crystal, symmetry, system, theory, remark, result, experimental value
Mn8Ir, I4/mmm, -, r2SCAN+DMFT at 600 K with a fixed double counting, -, relative change in resistivity for a tenfold reduction in the assumed scattering rate 3 %; DMFT power factor in the paramagnetic state at 600 K 0.0 μW/(cm K²); electronic contribution to the thermal conductivity of the paramagnetic phase at 600 K (DMFT) 10.2 W/m-K, -
Sr2Ti3O8, C2/m, -, r2SCAN+U, -, atomic volume 13 Å³/atom, -
Sc3C, R-3m, -, r2SCAN, -, theoretical E_gap 0.0 eV, -
hexagonal Fe3Ni13, P-6m2, -, "r2SCAN+DMFT at 600 K with a fixed double counting, paramagnetic, with an assumed rate for phonons", sensitive to the assumed scattering, DMFT thermopower in the paramagnetic state at 600 K 31 uV/K, -
orthorhombic Bi2Se2Te, Pnma, -, r2SCAN+rVV10, -, "theoretical smallest direct band-gap energy E_g,dir 1.17 eV", "Bi2Se2Te (alloy, R-3m): band gap 0.25 eV (ARPES at 10-80 K)"
monoclinic AuO2Pd, C2/m, -, r2SCAN, "only rough, in a semimetal", ratio of the second-largest to the largest principal plasma energy 0.87, -
tetragonal N6Nb2Pm3 (001), I4/mmm, -, r2SCAN, -, γ_surf 1.4 J/m², -
rhombohedral AsN3Th3, R-3, -, r2SCAN, -, enthalpy of formation -1.8 eV per atom, -
PdAsSe, P213, (100) surface, r2SCAN+rVV10, -, γ_surf 0.7 J/m², -
Ca2Y2O5, Cmce, (110) surface, r2SCAN, -, γ_surf 1.2 J/m², -
rhombohedral SeTa, R-3m, -, "the Boltzmann equation for a metal (on r2SCAN's electron-phonon coupling, with PBEsol's spin-orbit correction)", -, "conduction-electron mean free path at room temperature calculated with r2SCAN plus any correction for spin-orbit interaction 5.4 nm; resistivity due to phonon scattering at room temperature, calculated with the r2SCAN functional and any correction for spin-orbit interaction 201.06 μΩ·cm; electrical resistivity of a square nanowire 8 nm wide at room temperature (r2SCAN, with any SOC correction) 186.2 μΩ·cm; electron Drude lifetime τ_D at room temperature from r2SCAN, with spin–orbit correction if any 9.5 fs; ρ_max/ρ_min over directions (r2SCAN, SOC-corrected where applicable) 20.45; phonon-limited resistivity at room temperature along the most conductive direction (r2SCAN, with any spin-orbit correction) 137.32 μΩ·cm", -
rhombohedral Sb8Te9, R-3m, -, HSE06, -, "theoretical smallest direct band-gap energy E_g,dir 0.07 eV", -
Tl4Nb2O7, P-3m1, -, r2SCAN, -, bulk modulus 29 GPa, -
rhombohedral N4YZr3, R-3m, spin-orbit: if heavy, r2SCAN, -, "electron-phonon-coupling-weighted log-average phonon energy 30.7 meV; intrinsic London penetration depth from r²SCAN, with any correction for spin-orbit coupling 39 nm; ξ_clean (r²SCAN, incl. spin-orbit coupling correction, if any) 79 nm; spread of the SC gap Δ(k) over the FS (r2SCAN, incl. any SOC correction) 45 %; electron–phonon coupling constant times mean square phonon energy (r2SCAN, including any spin–orbit correction) 1075 meV²", -
orthorhombic BaCoDy2O5, Immm, -, PBEsol+DMFT at 600 K with no U on the anions, 4f levels left out, "threshold energy hν for an absorption coefficient of 5 per μm (insulator, DMFT) 3.6 eV; DMFT-calculated linear absorption coefficient for 633 nm light 0.4 per μm; reflectivity at 633 nm (DMFT) 15 %; PM-state gap in the DMFT optical-response calculation 1.2 eV; α_sol (200 nm insulator film, DMFT) 10 %", -
Bi3AsS3, R3m, -, the Bethe-Salpeter equation for an X-ray absorption spectrum (on r2SCAN's bands), -, Bethe–Salpeter S 1s photoabsorption cross section at the lowest-energy peak 0.36 Mb, -